DFT results

crystal	space group	system	method	remark	result	experiment
Y2SiWO8	I-4, no. 82	-	RS-DDH	-	theoretical smallest valence-to-conduction band gap at the same k-point 5.146 eV	-
C8H8I4	P21/c	on the lattice of C8H8Br4	r2SCAN+D3(BJ)	-	m_h* (harmonic average over directions) 0.934 m₀	-
VFe6Ni7	P4/mmm, no. 123	at 1.5 GPa	DFT-r2SCAN	-	average volume per atom 11.1 A^3/atom	-
Ga2ScAl3N4P2	Cm, no. 8	-	MACE-MPA-0 (machine-learned potential)	-	formation enthalpy -0.74 eV/atom	-
Ga3B3As4P2	P3m1	-	M06-SX	-	theoretical E_gap 0.93 eV	-
In3Y4Fe2	P2/m	-	DFT-r2SCAN	-	density of states within about 0.2 eV of the Fermi energy 0.619 states/eV per atom; spin polarisation near the Fermi level -22.47 %; Hill shear modulus 32.62 GPa; Young's modulus (Voigt–Reuss–Hill average) 83.30 GPa; largest local magnetic moment (spin contribution) 2.397 Bohr magnetons; Voigt-Reuss-Hill Poisson ratio ν_VRH 0.277	-
SrGeS2O8	R-3m, no. 166	-	DFT-r2SCAN	doubtful	electron band mass 1.15 m₀	-
D022 VAl3	-	-	optPBE-vdW	-	formation enthalpy -0.29 eV/atom	formation enthalpy = -111 kJ/mol (at 298 K, by calorimetry)
C2I4O2Pt2	C2/c, no. 15	-	r2SCAN+D3(BJ)	-	minimum distance from Pt to its nearest neighbors 1.845 Å; d_max from Pt to its first coordination shell 1.845 Å	-
Ca3Mn2CoRu3As6	F222, no. 22	-	MACE-MPA-0 (machine-learned potential)	-	formation enthalpy -0.59 eV/atom	-
Hf2Ni3CuAl2	P3m1, no. 156	-	DFT-r2SCAN	-	density of states within about 0.2 eV of the Fermi energy 0.367 states/eV per atom	-
La6Sn3O2	I4/mmm, no. 139	+2.4% biaxial strain in the (001) plane, other dimensions held	DFT-PBEsol	-	density of states within about 0.4 eV of the Fermi energy 0.590 states/eV per atom; elastic strain energy 14.02 meV atom⁻¹; average in-plane stress (tensile positive) 3.200 GPa	-
MnLi3Zn4	P4/mmm, no. 123	-	DFT-PBEsol	-	theoretical density 5.054 g/cm3; mean distance to the closest neighbouring atom 2.658 Å; a-axis lattice constant 2.707 Å; c-axis length 15.13 Å; mean Li-site bond distance (CN = 12) 2.722 Å	-
Zr4CN	Cmmm	-	DFT-HSE06	-	density of states within about 0.2 eV of the Fermi energy 0.375 states/eV per atom	-
ZrSnSi2O8	I-4, no. 82	+3% biaxial strain in the (001) plane	DFT (LDA)	-	electron band mass 0.48 m₀	-
KIrAu3C6N6	P312, no. 149	-	DFT-r2SCAN	-	theoretical E_gap 0.00 eV	-
ScBi2SeS3Cl	Cm, no. 8	+1.5% biaxial strain in the (001) plane	DFT-HSE06	-	a-axis lattice constant 12.88 Å; cell length b 3.891 Å; c-axis length 9.608 Å; theoretical density 5.398 g/cm3; mean distance to the closest neighbouring atom 2.695 Å; minimum distance from Cl to its nearest neighbors 3.158 Å	-
HfMo2S8	P-3m1, no. 164	-	DFT-PBEsol	doubtful: it includes the strain energy of another functional's geometry	formation enthalpy -0.48 eV/atom	-
PbH3BrClF	Pnma, no. 62	at 4 GPa	rVV10	without LO-TO splitting	top zone-centre optical mode 1873 cm^-1	-
Ti4Co3IrP4	P-43m, no. 215	-	DFT-HSE06	-	theoretical E_gap 1.58 eV	-
Ba5Bi4	Cmce, no. 64	-	DFT-r2SCAN	-	theoretical smallest valence-to-conduction band gap at the same k-point 0.597 eV	-
SnHg3S4	P-43m	+2% biaxial strain in the (001) plane	DFT-r2SCAN	-	electron band mass 0.30 m₀	-
W3MoO12	I4mm, no. 107	-	GW (G0W0@r2SCAN)	-	theoretical E_gap 1.09 eV	-
La2Ru3CoZn4	P-4m2, no. 115	-	PBEsol+SOC	doubtful	net magnetization 0.10 Bohr magnetons per atom	-
C6H8FNO2	P4_1, no. 76	-	r2SCAN+D3(BJ)	doubtful: the cell isn't fully relaxed	formation enthalpy -0.33 eV/atom	-
Fe5CoPd3Pt	Pmm2	-	EAM (force field)	-	average volume per atom 12.9 A^3/atom	-
SrAu5Zn	I-4m2, no. 119	-	DFT-PBEsol	-	density of states within about 0.2 eV of the Fermi energy 0.398 states/eV per atom	-
Ir4Zn3Sn	I4/mmm, no. 139	-	SCAN+rVV10	-	formation enthalpy -0.15 eV/atom	-
NbAg	P4/mmm, no. 123	-	DFT (LDA)	-	formation enthalpy 0.21 eV/atom	-
MoRu4Ge3	I4/mmm, no. 139	-	DFT-r2SCAN	-	formation enthalpy -0.08 eV/atom	-
ZrCrPt6	P4/mmm, no. 123	-	DFT-r2SCAN	-	average volume per atom 15.6 A^3/atom	-
Pb2OSe	P4/nmm, no. 129	-	HSEsol	-	theoretical smallest valence-to-conduction band gap at the same k-point 1.916 eV	-